DFT results

At the HSE06 level, ScPTe (P4/nmm) shows a theoretical Eg of 0.00 eV.

At the BEEF-vdW level, In3GaAs4 (I4/mmm) (-0.8% (001) biaxial strain) shows a theoretical Eg of 0.00 eV. When unstrained In3GaAs4 (alloy, F-43m) is measured, the band gap is 0.57 eV (13 K, photoluminescence).

At the HSE06 level, YIn2AlN4 (P4/mmm) shows a theoretical Eg of 1.09 eV.

At the HISS+SOC level, RnF3 (P21/c) (on the lattice of XeF3) shows a theoretical Eg of 3.57 eV.